At the HSE06@PBE level, Sn3GeO8 (Immm) (+0.5% biaxial strain in the (100) plane) shows a calculated lowest direct band-gap energy E_dir of 2.732 eV.
According to rev-vdW-DF2, BN (P-6m2) (shear strain of +2.25% between the [1-100] and [0001] directions) has a calculated lowest direct band-gap energy E_dir of 4.410 eV. When BN (hexagonal (layered), P63/mmc) is measured, the smallest direct gap is 6.42 eV (film, 300 K, photocurrent excitation spectroscopy).
At the HSE06 level, ordered Sn0.5Ge0.5O2 (P-3m1) ((0001) in-plane biaxial strain of -2%) shows a calculated lowest direct band-gap energy E_dir of 3.593 eV.
At the PBE+D3(BJ) level, stishovite (SiO2) shows a calculated lowest direct band-gap energy E_dir of 5.412 eV. Experiment gives it an optical gap of 8.75 eV (single crystal, 290 K, optical absorption threshold).
At the AM05 level, Ag2LiScCl6 (Fm-3m) (under 6 GPa) shows a calculated lowest direct band-gap energy E_dir of 1.646 eV.
According to PBE, HfSnO4 (Cmmm) (+3% uniaxial strain along [100]) has a calculated lowest direct band-gap energy E_dir of 1.967 eV.
According to HSE06, WSeTe (P63mc) (-1.5% biaxial strain in the (0001) plane) has a calculated lowest direct band-gap energy E_dir of 1.856 eV.
At the mBJ level, ordered CuIn0.5Ga0.5O2 (C2/m) (under 7.5 GPa) shows a calculated lowest direct band-gap energy E_dir of 1.266 eV.
According to PBEsol, ordered Sn0.25Si0.75O2 (Cmmm) (shear strain of +2.25% between the [010] and [001] directions) has a calculated lowest direct band-gap energy E_dir of 3.317 eV.
At the GLLB-SC level, trigonal Se (P3221) shows a calculated lowest direct band-gap energy E_dir of 1.697 eV. Experimentally, it has a smallest direct gap of 1.95 eV (at an unstated temperature).
According to HSE06@PBE, ordered MoSe1.5Te0.5 (P3m1) ((0001) in-plane biaxial strain of +2.4%) has a calculated lowest direct band-gap energy E_dir of 1.140 eV. In the lab, MoSe1.5Te0.5 (alloy, P63/mmc) shows an optical gap of 1.42 eV (1 layer, photoluminescence peak).
According to r2SCAN0, HfSi2N4 (I-42d) has a calculated lowest direct band-gap energy E_dir of 5.526 eV.
According to PW91, a 2D sheet of WSe2 has a calculated lowest direct band-gap energy E_dir of 1.532 eV.
At the HSE06 level, wurtzite InAs shows a calculated lowest direct band-gap energy E_dir of 0.476 eV. Measurements on InAs (wurtzite, P63mc) find a band gap of 0.48 eV (nanostructure, 10 K, polarized photocurrent spectroscopy).
At the HSE06@PBE level, rock-salt TlBr shows a calculated lowest direct band-gap energy E_dir of 2.502 eV. In the lab, TlBr (CsCl structure, Pm-3m) shows a smallest direct gap of 3.02 eV (4.2 K, X6+ to X6-).
At the PBE level, ordered W0.5Mo0.5Se2 (P-3m1) shows a calculated lowest direct band-gap energy E_dir of 1.282 eV. Measurements on W0.5Mo0.5Se2 (alloy, P63/mmc) find a smallest direct gap of 1.56 eV (optical absorption at room temperature).
According to r²SCAN, K3NbO8 (I-42m) has a calculated lowest direct band-gap energy E_dir of 3.434 eV.
According to SCAN, Ca2AlBiO6 (Fm-3m) (under 6 GPa) has a calculated lowest direct band-gap energy E_dir of 1.575 eV.
According to r²SCAN, cubic PbHfO3 (under 6 GPa) has a calculated lowest direct band-gap energy E_dir of 2.906 eV. Experimentally, PbHfO3 (perovskite, Pbam) at ambient pressure has a band gap of 3.4 eV (optical measurement).
At the GFN1-xTB (tight binding) level, Ti3SiO8 (Cmmm) shows a calculated lowest direct band-gap energy E_dir of 1.512 eV.
At the GW (G0W0 from PBE) level, wurtzite MgTe (P63mc) (under 3 GPa) shows a calculated lowest direct band-gap energy E_dir of 3.920 eV. Experiment gives MgTe (β, wurtzite, P63mc) at ambient pressure a band gap of 3.49 eV (direct).
According to GW (G0W0 from LDA), ordered MoS1.5Se0.5 (P3m1) (-3% [1-100] uniaxial strain) (remark: doubtful) has a calculated lowest direct band-gap energy E_dir of 1.837 eV.
According to HSEsol, ilmenite CdTiO3 (R-3) has a calculated lowest direct band-gap energy E_dir of 4.720 eV. Measurements on CdTiO3 (R-3) find a band gap of 4.0 eV (film, 151.04 nm, UV-Vis transmission).
According to LDA, ordered Ge1.5Si1.5N4 (Pm) has a calculated lowest direct band-gap energy E_dir of 3.436 eV.